First-principles data

1. Nb7Au [P4/mmm]: SG4 (remark: without LO-TO splitting) top optical phonon 247 cm⁻¹
2. tetragonal CdHg2MgTe4 [#82]: DFT (r2SCAN) theoretical smallest direct gap 0.796 eV
3. triclinic Cs3KH4O4 [#1]: SevenNet-0 (machine-learned potential) transverse speed of sound in a polycrystal 1.606 km/s, elastic Debye temperature 202.6 K
4. orthorhombic Ga3BNAs3 [#25]: DFT (PBEsol) elastic Debye temperature 418.2 K
5. Sb2Te3 [Fdd2]: SevenNet-0 (machine-learned potential) volume 35.8 Å³ per atom [lab value: Sb2Te3 (R-3m): volume 31.97 Å³/atom (302 K, diffraction)]
6. Sc2Co3Ga [R-3m], -0.5% uniaxial strain along [1-100]: hybrid DFT (HSE06) density of states within about 0.2 eV of the Fermi level 0.464 states/eV per atom, energy relative to the unstrained cell 0.172 meV/atom, uniaxial stress, positive in tension -0.750 GPa
7. hexagonal SrLiBi [#187]: hybrid DFT (HSE06) lattice constant a 4.768 Å, lattice constant c 4.615 Å, density 5.547 g/cm³, mean distance to the nearest neighbour 3.033 Å
8. monoclinic CuNiO2 [#12]: HSE03 (remark: doubtful: it relaxed to a cell whose proportions differ from the given one's by over 8%) largest spin moment on one atom 0.945 μB